{"formula": "ScAlN2", "sg": "P4/mmm", "xc": "WC", "calculated smallest direct gap [eV]": 0.572}
{"formula": "GeNbO8SiY", "sg": "I-4m2", "xc": "PBEsol", "hole mass (harmonic mean over directions) [m_e]": 2.896}
{"formula": "1T-HfSe2", "sg": "P-3m1", "case": "(0001) in-plane biaxial strain of -4.5%", "xc": "MACE-MPA-0+D3(BJ) (machine-learned potential)", "volume [Å³/atom]": 22.2}
{"formula": "HfNbP2", "sg": "P63mc", "xc": "PET-MAD-S 1.6 (machine-learned potential)", "energy relative to the P-6m2 order [meV/atom]": 1.016}
{"formula": "AlGaNP", "sg": "R3m", "xc": "r2SCAN+rVV10", "volume [Å³/atom]": 15.4}
{"formula": "Ba2O6SnTi", "sg": "P4/mmm", "case": "(110) in-plane biaxial strain of +0.5%", "xc": "rigid-ion Morse (force field)", "energy relative to the unstrained cell [meV/atom]": 0.680, "mean in-plane stress, positive in tension [GPa]": 1.608}
{"formula": "Cd5S2Se3", "sg": "C2/m", "case": "+6.75% shear strain between [100] and [010]", "xc": "PBEsol", "remark": "doubtful", "density of states within about 0.2 eV of the Fermi level [states/eV per atom]": 0.131}
{"formula": "AlF6K2Na", "sg": "Fm-3m", "case": "(110) in-plane biaxial strain of +1%", "xc": "PBEsol", "static dielectric constant": 7.5}
{"formula": "vacancy-ordered double perovskite Cl6Rb2Sn", "sg": "Fm-3m", "xc": "PBE", "remark": "doubtful", "hole mass (harmonic mean over directions) [m_e]": 1.839}
{"formula": "GaB12C2", "sg": "R-3m", "case": "-2.4% uniaxial strain along [0001]", "xc": "MACE-MPA-0 (machine-learned potential)", "volume [Å³/atom]": 7.7}
{"formula": "Mg6N2PSb", "sg": "P4/mmm", "case": "[110] axis strained uniaxially by -3.6%", "xc": "PBEsol", "energy relative to the unstrained cell [meV/atom]": 11.86, "uniaxial stress, positive in tension [GPa]": -7.022}
{"formula": "AsIMg2", "sg": "R3m", "case": "(0001) in-plane biaxial strain of -1.5%", "xc": "PBEsol", "strain normal to the (0001) plane [%]": 1.052}
{"formula": "rock-salt BrNa", "sg": "Fm-3m", "xc": "AM05", "shear modulus (Hill average) [GPa]": 11.35, "Young's modulus (Hill average) [GPa]": 28.40, "energy relative to the CsCl type structure [meV/atom]": -141.0, "Poisson's ratio (Hill average)": 0.251, "longitudinal speed of sound in a polycrystal [km/s]": 3.284, "transverse speed of sound in a polycrystal [km/s]": 1.894, "experiment": "shear modulus = 11.57 GPa (rock salt, 295 K, Hill average of single-crystal constants, ultrasonic pulse), Young's modulus = 28 GPa (cubic, polycrystal, 293 K), Poisson's ratio = 0.264 (rock salt, 295 K, Hill average of single-crystal elastic constants, ultrasonic pulse), longitudinal speed of sound = 3.284 km/s (298 K), transverse speed of sound = 1.89 km/s (at 298 K)"}
{"formula": "GeSb2Se2Te2", "case": "2D form, uniaxially strained by +1.5% along a shortest lattice vector, transverse dimensions unchanged", "xc": "LDA", "calculated band gap [eV]": 0.20}
{"formula": "Re2S3Se", "case": "2D form", "xc": "PBE", "mean distance to the nearest neighbour [Å]": 2.419, "height between the outermost atoms [Å]": 3.405, "lattice constant a [Å]": 3.072, "lattice constant b [Å]": 5.775, "mean distance from the Re site to its 6 nearest neighbours [Å]": 2.452}
{"formula": "HfN8Si5", "sg": "R-3m", "xc": "PBEsol", "remark": "without LO-TO splitting", "highest zone-center phonon frequency [cm-1]": 933}